Calculated properties

At the vdW-DF-C09 level, MoRe3O12 (space group P4/mmm) shows a mean density of states in a window of roughly ±0.4 eV centred on E_F of 0.189 states/eV per atom. According to GFN1-xTB (tight binding), 3R-MoS2 (space group R3m) (+1.2% uniaxial strain along [11-20]) (remark: doubtful: it relaxed to a cell whose proportions differ from the given one's by over 8%) has a strain-induced change in total energy of 1.060 meV per atom and a longitudinal stress in uniaxial tension (+) or compression (−) of 1.568 GPa. According to PBEsol+D3(BJ), In3AlN4 (space group Pm) has a hole eff. mass (directional harmonic avg.) of 0.198 m_0. According to HSE06 hybrid DFT, NiHgF3 (space group Pm-3m) (spins alternating (111) planes) has a theoretical bandgap of 0.00 eV. According to DFT (PBEsol), MnK6Te4 (space group P6_3mc) (without spin polarization) has a cell volume per atom of 37.3 Å³ per atom. Experimentally, MnK6Te4 (P63mc) has a volume of 39.30 Å³/atom (diffraction). According to PBE+D3(BJ), β-InSe (space group P63/mmc) (at 2 GPa) has a cell volume per atom of 27.8 Å³ per atom. According to DFT (PBEsol), W2Ta3C5 (space group R-3m) has a lattice parameter a of 3.114 Å, a c-axis lattice parameter of 38.16 Å, a ρ of 15.09 g/cm³, an average nearest-neighbor distance of 2.192 Å, a shortest C nearest-neighbour distance of 2.160 Å and a largest C–ligand distance in the first coordination shell of 2.219 Å. According to MACE-MPA-0 (machine-learned potential), CuPt-ordered InP0.5As0.5 (space group R3m) (remark: without LO-TO splitting) has a highest optical phonon frequency at Γ of 290 cm^-1. At the PBE+D3(BJ) level, ordered In0.4Ga0.4Al0.2Sb (space group Imm2) (-1.5% (001) biaxial strain) shows a cell volume per atom of 31.2 Å³ per atom. According to DFT (PBEsol), ordered In0.5Ga0.5P (space group P3m1) (-1.6% (0001) biaxial strain) (remark: doubtful: the pseudopotential, basis or grid may have caused an error) has a minimum optical phonon frequency ω_min at the Γ point (imaginary modes negative) of 55.83 cm^-1. At the DFT (PBEsol) level, γ-P3N5 (space group Imm2) (+2.4% biaxial strain in the (001) plane) shows a lattice parameter a of 2.681 Å, a unit-cell edge length b of 13.22 Å, a c-axis lattice parameter of 4.376 Å, a ρ of 3.488 g/cm³, an average nearest-neighbor distance of 1.671 Å and a shortest N nearest-neighbour distance of 1.591 Å. Experimentally, P3N5 (Imm2) has a = 2.613 Å (powder XRD, on the paper's own axes). Experimentally, unstrained P3N5 (γ, Imm2) has a density of 3.65 g/cm³. According to PBE+D3, ordered In0.5Ga0.5As0.5Sb0.5 (space group Pm) (remark: doubtful: it includes the strain energy of another functional's geometry) has a configurational energy (Pmm2 ordering taken as zero) of 3.324 meV per atom. According to r2SCAN meta-GGA, PbGeO2 (space group Cm) (using the SnGeO2 cell parameters) has a hole eff. mass (directional harmonic avg.) of 1.937 m_0. According to r2SCAN meta-GGA, A-type Nd2O3 has a theoretical bandgap of 0.00 eV. As measured, it has an optical gap of 4.7 eV (at an unstated temperature, on a single crystal). At the MACE-MPA-0 (machine-learned potential) level, ordered Cd0.5Hg0.5S0.75Se0.25 (space group R3m) shows an E_f of -0.39 eV per atom. According to MACE-MPA-0 (machine-learned potential), CoFe (space group Imma) has a cell volume per atom of 11.6 Å³ per atom. Measurements on CoFe (Pm-3m) find a volume of 11.66 Å³/atom (diffraction). According to GW (G0W0@PBE), PbI2 (space group Cmce) has a theoretical bandgap of 3.12 eV. Experimentally, PbI2 (P-3m1) has a band gap of 2.53 eV (low temperature, exciton energy plus binding energy, exciton spectroscopy). At the DFT-LDA level, SnS2 (space group P63/mmc) (remark: doubtful: it includes the strain energy of another functional's geometry) shows an energy per atom referenced to the P63mc structure of 273.0 meV per atom. At the Tersoff (force field) level, ordered Ge0.75Si0.25 (space group P3m1) (+0.75% (0001) biaxial strain) (remark: without LO-TO splitting) shows a highest optical phonon frequency at Γ of 426 cm^-1. According to DFT (PBEsol), EuGeN2 (space group P3m1) (+1% (0001) biaxial strain) has an out-of-plane strain normal to (0001) of -1.048 %. According to DFT (PBE), NbLaO4 (space group P-4m2) has a minimum optical phonon frequency ω_min at the Γ point (imaginary modes negative) of -236.2 cm^-1. According to DFT (PBEsol), ZnCaGe2O6 (space group P4/mmm) has a ρ of 5.640 g/cm³, an average nearest-neighbor distance of 1.999 Å, a lattice parameter a of 3.716 Å, a c-axis lattice parameter of 7.395 Å and a mean Ge-site bond distance (CN = 6) of 1.855 Å. At the DFT (PBEsol) level, CuIn2 (space group Fm-3m) shows a second-order elastic constant C44 of 32.83 GPa, a Poisson's ratio (Voigt–Reuss–Hill average) of 0.303, a polycrystalline longitudinal elastic wave velocity v_l of 3.784 km s⁻¹, a polycrystalline transverse sound velocity of 2.010 km s⁻¹ and a Debye temperature from elastic constants of 244.5 K. According to EAM (force field), W3Ta (space group Ama2) (uniaxial strain ∥ [001]: +1.5%) has a strain-induced change in total energy of 3.116 meV per atom and a longitudinal stress in uniaxial tension (+) or compression (−) of 3.935 GPa.